First-principles data

hybrid DFT (HSE06) gives CdZn3S2Se2 (R3m) (+2.4% biaxial strain in the (11-20) plane) a calculated min. direct gap of 2.073 eV.

DFT-PBE predicts that BaMnS3 (P63/mmc) has a mass per unit volume of 4.267 g/cm^3, an avg. NN distance rNN of 2.551 Å, a unit-cell edge length a of 6.733 Å, a lattice constant c of 5.717 Å and a Ba-site bond length averaged over the 12 nearest neighbours of 3.436 Å.

PET-OMAD-S (machine-learned potential) predicts that AlGaNAs (No. 156) (-2% biaxial strain parallel to (0001)) has an energy relative to the unstrained structure of 6.283 meV per atom and a mean in-plane stress σ∥ (positive = tensile) of -3.375 GPa.

MACE-MPA-0 (machine-learned potential) predicts that ZrHfSnBaO6 (No. 82) has an E_f of -3.00 eV/atom.

DFT-PBE gives PtNi3Al4 (P4/mmm) (+1% biaxial strain in the (100) plane) a density of electronic states g(E) within roughly 0.2 eV on either side of the Fermi level of 0.403 states/eV per atom, an energy relative to the unstrained structure of 1.119 meV per atom and a mean in-plane stress σ∥ (positive = tensile) of 1.266 GPa.

r²SCAN+D3(BJ) gives paraelectric SbSI (uniaxially strained by +2.4% along [010]) (remark: doubtful) a hole effective mass mh* harmonically averaged over directions of 0.548 m0.

GW (G0W0 from LDA) gives rutile SnO2 a calculated energy gap of 2.17 eV. Measurements on it find a band gap of 3.5 eV (rutile).

DFT (r2SCAN) gives V2CuS4 (No. 227) (-1% biaxial strain parallel to (110)) a magnetic moment per atom of 0.43 μ_B/atom.

MEAM (force field) predicts that α-Zr has an arithmetic mean of the Voigt and Reuss shear moduli of 38.76 GPa, a VRH Young's modulus of 102.6 GPa, an energy per atom referenced to the P6/mmm structure of -175.7 meV per atom, a VRH Poisson's ratio of 0.324, an aggregate compressional wave velocity VP of 4.768 km/s and a transverse elastic wave velocity in the polycrystal of 2.434 km/s. As measured, it has a shear modulus of 33 GPa (hexagonal), a Young's modulus of 96.5 GPa (297 K, crystal bar), a Poisson's ratio of 0.33 (298 K, crystal bar), a longitudinal speed of sound of 4650 m/s (hexagonal, 298 K) and a transverse speed of sound of 2.25 km/s (polycrystal, 293 K).

DFT (LDA) gives BiCl3 (Pm-3m) (+2% biaxial strain in the (001) plane) a calculated energy gap of 1.05 eV.

PBE+D3(BJ) predicts that WSSe (P3m1) (+2.4% biaxial strain in the (0001) plane) has a unit-cell edge length a of 3.290 Å, a lattice constant c of 24.69 Å, a mass per unit volume of 8.460 g/cm^3, an avg. NN distance rNN of 2.477 Å, a minimum first-shell coordination distance d_min of S of 2.429 Å and a maximum first-shell bond length around sulfur of 2.439 Å.

rVV10 predicts that AlB5N6 (No. 187) has an E_f of -0.82 eV/atom.

SevenNet-l3i5 (machine-learned potential) gives ReCs2Cl6 (No. 225) an arithmetic mean of the Voigt and Reuss shear moduli of 3.31 GPa, a VRH Young's modulus of 8.80 GPa, a stiffness matrix element C11 of 11.67 GPa, a stiffness matrix element C12 of 7.04 GPa, a stiffness matrix element C44 of 4.21 GPa and a VRH Poisson's ratio of 0.329.

GFN1-xTB (tight binding) predicts that Ga2PAs (P3m1) (-3% biaxial strain in the (10-10) plane) has an energy relative to the unstrained structure of 17.47 meV per atom and a mean in-plane stress σ∥ (positive = tensile) of -4.148 GPa.

DFT-PBE predicts that Al2GaIn3Sb6 (No. 115) (remark: doubtful: the gap is so narrow that the bands may be inverted) has a hole effective mass mh* harmonically averaged over directions of 0.047 m0.

GW (G0W0 from PBE) gives AlIn2N3 (No. 164) (4 GPa) a calculated min. direct gap of 1.772 eV.

DFT-PBEsol predicts that In2O (Pn-3m) has a density of electronic states g(E) within roughly 0.2 eV on either side of the Fermi level of 0.509 states/eV per atom.

DFT-PBEsol predicts that β-Fe2PO5 (No. 141) (+2% biaxial strain parallel to (001)) has a magnetic moment per atom of 0.00 μ_B/atom.

DFT-PBEsol gives Sn2Fe3Mo3 (No. 166) an E_f of 0.17 eV/atom.

DFT-PBE gives KRu4O8 (I4/m) (-0.5% uniaxial strain along [001]) a V/N of 12.0 A^3/atom. In experiments on unstrained KRu4O8 (I4/m), the volume is 11.72 Å³/atom (diffraction).

PET-MAD-S 1.6 (machine-learned potential) gives Ge3As4 (No. 176) a V/N of 27.1 A^3/atom.

DFT-PBEsol gives calcio-olivine (Ca2SiO4) (under biaxial strain of +2% in the (100) plane, other dimensions fixed) an effective mass of electrons of 0.52 m0.

DFT-PBEsol gives Ta5Zr3C8 (No. 166) (uniaxially strained by +0.8% along [0001]) a calculated energy gap of 0.00 eV.

PBE0@PBE gives cubic PbRbBr3 (No. 221) a calculated min. direct gap of 2.940 eV.